First-principles data

Ni-Au-In compound Ni2AuIn2 (space group P3m1), (11-20) face, 4.3 Å film | DFT-PBE | WF 4.17 eV
orthorhombic CrAs, (010) face, 7.2 Å film | DFT-PBE | WF 4.75 eV
Mo, slab model of the (001) surface, about 8 Å thick, with W for the outermost Mo | MS2 | WF 4.27 eV
Ni-Al compound NiAl (space group R-3m), (10-10) face, 5.5 Å film | DFT-PBE | WF 4.33 eV; vs measured: NiAl (CsCl structure (B2), Pm-3m): work function = 4.81 eV ((110) face, photoemission low-energy cutoff)
rock salt ScS, (110) face, 7.3 Å film | DFT (LDA) | WF 3.44 eV
fluorite-type NiSi2, (110) face, 9.5 Å film | DFT-r2SCAN | WF 4.82 eV; vs measured: NiSi2 (Fm-3m): work function = 5.03 eV
Sc (space group Fm-3m), (111) face, 5.4 Å film | DFT-PBE | WF 3.52 eV; vs measured: Sc (P63/mmc): work function = 3.5 eV
LaCo2Ge2 (space group I4/mmm), (100) surface, 8.0 Å film | DFT (LDA) | WF 4.26 eV
Cu, (001) film, about 14 Å thick, with Pd for the outermost Cu | WC | WF 5.25 eV
α-AuTi3, (111) face, 11.6 Å film | DFT-PBE | WF 4.23 eV
PdCo2 (space group P-3m1), (10-10) surface, 6.8 Å film | DFT-PBE | WF 4.70 eV
indium telluride In2Te3 (space group R-3m), two-dimensional crystal, 1 layer | PBE+D3(BJ) | WF 5.29 eV
CoNiAs2 (space group P-3m1), (11-20) surface, 3.6 Å film | DFT-PBE | WF 4.79 eV
WC-type NbN (space group P-6m2), (11-20) face, 7.4 Å film | DFT-PBE | WF 4.04 eV; vs measured: NbN (phase not stated): work function = 3.92 eV
NaBi (space group P4/mmm), (110) surface, 12.0 Å film | PBE+D3 | WF 3.49 eV
WS2, P substituting for S in a sheet, 1 in 24 | DFT-PBEsol (remark: doubtful) | WF 5.75 eV
HfC, (001) film, about 12 Å thick | DFT-PBEsol | WF 4.26 eV
HfSTe (space group P3m1), two-dimensional crystal, 2 layers | r2SCAN+rVV10+SOC | WF 4.80 eV
SiC (space group Pmma), (100) face, 4.5 Å film | DFT-PBEsol | WF 5.03 eV; vs measured: SiC (hexagonal, P63mc): work function = 4.4 eV (300 K)
tetragonal BaNi2As2, (101) face, 11.5 Å film | DFT-PBE | WF 4.17 eV
Mg-Pd-Zn compound Mg4PdZn (space group C2/m), (100) face, 20.1 Å film | DFT-PBE | WF 3.21 eV
zirconium nitride ZrN (space group P6_3/mmc), (10-10) face, 5.5 Å film | WC | WF 2.72 eV; vs measured: ZrN (Fm-3m): work function = 3.9 eV
Co-Ag-Sn compound CoAgSn2 (space group Pmn2_1), (010) face, 13.8 Å film | WC | WF 4.37 eV
titanium silicide TiSi (space group Cmmm), (100) face, 7.3 Å film | DFT-PBEsol | WF 3.94 eV